PBEsol predicts that a fluorine atom occupying an oxygen lattice site in Sr2ZrMnO6 (space group Fm-3m) (1 in every 24 substituted) (remark: not the ground state) has a calculated max. energy gap near E_F of 1.040 eV and a calculated electronic gap between occupied and empty levels of 0.000 eV.

r²SCAN+SOC predicts that a neutral missing sulfur atom in K2Na2SSe (space group P4mm) (periodic cell with 48 atoms) has a calculated max. energy gap near E_F of 1.807 eV and a calculated electronic gap between occupied and empty levels of 1.216 eV.

PBEsol gives a neutral O interstitial in CaPbTi2O6 (space group Amm2) (40-atom cell) a calculated max. energy gap near E_F of 2.211 eV and a calculated electronic gap between occupied and empty levels of 2.211 eV.

SCAN predicts that Ga substituting for Cd in Mg2Cd2Se3Te (space group C2) (1 in 8) has a calculated max. energy gap near E_F of 1.484 eV and a calculated electronic gap between occupied and empty levels of 0.000 eV.

r²SCAN+rVV10 predicts that wurtz-stannite AgCd2GaS4 has a calculated max. energy gap near E_F of 1.538 eV and a calculated electronic gap between occupied and empty levels of 1.538 eV. Experiment gives it an optical gap of 2.15 eV (orthorhombic, 300 K).

LDA predicts that an antimony atom occupying a calcium lattice site in LiCa4B3N6 (space group Im-3m) (doped with 12.5% antimony) (remark: doubtful) has a calculated max. energy gap near E_F of 2.042 eV.

HSE06 gives an aluminum atom occupying a titanium lattice site in BaTiN2 (space group P4/nmm) (1 in every 8 substituted) a calculated max. energy gap near E_F of 1.816 eV and a calculated electronic gap between occupied and empty levels of 0.000 eV.

B3LYP predicts that SrTiP2O8 (space group C2/c) has a calculated max. energy gap near E_F of 4.722 eV and a calculated electronic gap between occupied and empty levels of 4.722 eV. Experimentally, SrTiP2O8 (phase not stated) has an optical gap of 3.6 eV (UV absorption edge, UV-Vis absorption).

r²SCAN0 gives an oxygen atom occupying a sulfur lattice site (site 4 of 7) in In8SeS7 (space group Pm) (1 in every 14 substituted) a calculated max. energy gap near E_F of 3.029 eV and a calculated electronic gap between occupied and empty levels of 3.029 eV.

HSE06 gives Bi substituting for Mn in Cs2MnBr6 (space group Fm-3m) (1 in 4) a calculated max. energy gap near E_F of 1.737 eV, a calculated electronic gap between occupied and empty levels of 0.649 eV, a net spin magnetisation per cell of 10 Bohr magnetons and a largest single-site spin moment (m_max) of 3.601 Bohr magnetons.

LDA predicts that a sulfur atom occupying an oxygen lattice site (site 3 of 4) in MgSnGe2O7 (space group C2) (doped with 7.14% sulfur) has a calculated max. energy gap near E_F of 2.053 eV and a calculated electronic gap between occupied and empty levels of 2.053 eV.

HSE06 predicts that a neutral missing potassium atom in K2SrNiN6O12 (space group Fm-3) (periodic cell with 44 atoms) has a calculated max. energy gap near E_F of 2.926 eV, a calculated electronic gap between occupied and empty levels of 0.000 eV, a net spin magnetisation per cell of 3 Bohr magnetons and a largest single-site spin moment (m_max) of 1.383 Bohr magnetons.

LDA gives a silicon atom occupying a germanium lattice site in ZrGeO4 (zirconium germanate) (space group C2/c) (1 in every 4 substituted) a calculated max. energy gap near E_F of 3.784 eV and a calculated electronic gap between occupied and empty levels of 3.784 eV.

PBEsol predicts that a selenium atom occupying an oxygen lattice site in Ba2TiSnO6 (space group Fm-3m) (1 in every 24 substituted) has a calculated max. energy gap near E_F of 2.162 eV and a calculated electronic gap between occupied and empty levels of 2.162 eV.

HSE06 predicts that Pb substituting for Sb in SbTeSe (space group C2/m) (1 in 12) has a calculated max. energy gap near E_F of 0.432 eV and a calculated electronic gap between occupied and empty levels of 0.000 eV.

HSE06 gives a germanium atom occupying an arsenic lattice site in BaNi2As2O8 (space group R-3) (1 in every 8 substituted) a calculated max. energy gap near E_F of 4.055 eV, a calculated electronic gap between occupied and empty levels of 0.550 eV, a net spin magnetisation per cell of 15 Bohr magnetons and a largest single-site spin moment (m_max) of 1.748 Bohr magnetons.

r²SCAN+rVV10 gives a neutral N vacancy (site 4 of 4) in Al2B5N7 (space group Cm) (42-atom cell) a calculated max. energy gap near E_F of 2.272 eV and a calculated electronic gap between occupied and empty levels of 0.000 eV.

PBEsol predicts that stannite Cu2CdSiTe4 (space group I-42m) has a calculated max. energy gap near E_F of 0.384 eV and a calculated electronic gap between occupied and empty levels of 0.384 eV.

LDA gives Cu2ZnSnS4 (space group P-42c) a calculated max. energy gap near E_F of 0.264 eV and a calculated electronic gap between occupied and empty levels of 0.264 eV.

r²SCAN+D3(BJ) predicts that Br substituting for Cl in ZrICl (space group C2/m) (5.56% Br) has a calculated max. energy gap near E_F of 0.634 eV and a calculated electronic gap between occupied and empty levels of 0.634 eV.

PBEsol gives a scandium atom occupying a barium lattice site in double perovskite Ba2MgTeO6 (1 in every 8 substituted) a calculated max. energy gap near E_F of 1.675 eV and a calculated electronic gap between occupied and empty levels of 0.000 eV.

PBEsol+D3(BJ) predicts that an aluminum atom occupying a cadmium lattice site (site 1 of 5) in Cd5SSe4 (space group Cm) (1 in every 15 substituted) has a calculated max. energy gap near E_F of 0.547 eV and a calculated electronic gap between occupied and empty levels of 0.000 eV.

HSE06 gives a neutral selenium-on-chlorine antisite in a sheet of AsSeCl (periodic cell with 36 atoms) a calculated max. energy gap near E_F of 1.823 eV and a calculated electronic gap between occupied and empty levels of 0.000 eV.

HISS predicts that Pb2Ti4O9F2 (space group C2/m) has a calculated max. energy gap near E_F of 4.347 eV and a calculated electronic gap between occupied and empty levels of 4.347 eV. In the lab, it shows an optical gap of 3.0 eV (at an unstated temperature, by diffuse reflectance spectroscopy).

LDA gives Sb substituting for Te (next to 1 Hg and 3 Zn) in HgZnSTe (space group P2) (16.7% Sb) a calculated max. energy gap near E_F of 0.398 eV and a calculated electronic gap between occupied and empty levels of 0.000 eV.

GW (G₀W₀@r²SCAN) predicts that a neutral missing indium atom in Li2In2STe3 (space group C2) (periodic cell with 32 atoms) has a calculated max. energy gap near E_F of 1.205 eV and a calculated electronic gap between occupied and empty levels of 1.205 eV.

WC predicts that CsGaSe2 (space group C2/c) has a calculated max. energy gap near E_F of 2.495 eV and a calculated electronic gap between occupied and empty levels of 2.495 eV.

r²SCANh gives an aluminum atom occupying a boron lattice site in MnB2TiO6 (space group R-3) (doped with 12.5% aluminum) a calculated max. energy gap near E_F of 2.716 eV, a calculated electronic gap between occupied and empty levels of 2.716 eV, a net spin magnetisation per cell of 20 Bohr magnetons and a largest single-site spin moment (m_max) of 4.466 Bohr magnetons.

LDA gives a two-dimensional crystal of GaAlSe3 a calculated max. energy gap near E_F of 1.785 eV and a calculated electronic gap between occupied and empty levels of 1.785 eV.

LDA gives a gallium atom occupying a scandium lattice site (site 2 of 2) in Sc2S3 (scandium(III) sulfide) (space group Fddd) (1 in every 16 substituted) a calculated max. energy gap near E_F of 0.684 eV and a calculated electronic gap between occupied and empty levels of 0.684 eV. Experimentally, Sc2S3 (Fddd) has an optical gap of 2.53 eV (at an unstated temperature, by diffuse reflectance, on a powder).

r²SCAN+D3(BJ) gives Mg2Cd2Zn4AsTe7 (space group Cm) (middle pair) a calculated max. energy gap near E_F of 1.638 eV and a calculated electronic gap between occupied and empty levels of 0.000 eV.

HSE06 gives neutral oxygen in an interstitial position in Cd2GeSe4 (space group I-4) (periodic cell with 35 atoms) a calculated max. energy gap near E_F of 1.936 eV and a calculated electronic gap between occupied and empty levels of 1.936 eV.